Computed values

Crystal; Space group; observed; Functional; Average volume per atom [Å³ per atom]
BaAg2Al3; P6/mmm; -; r²SCAN; 21
trigonal Cu18Sc17SbO36; P-3m1, no. 164; -; r²SCANh; 13
orthorhombic AgSbTe; Pnma, no. 62; -; r²SCAN; 33
orthorhombic strontium stannate; Pnma, no. 62; volume = 13.07 Å³/atom (diffraction); r²SCAN; 13
orthorhombic V72AlGe23N24; Fmm2, no. 42; -; r²SCAN; 12
ScRhTe; F-43m; -; r²SCAN+rVV10; 20
hexagonal HfReSi; P-62m, no. 189; -; r²SCAN; 16
triclinic Ag2AuBr6; P-1, no. 2; -; r²SCAN; 32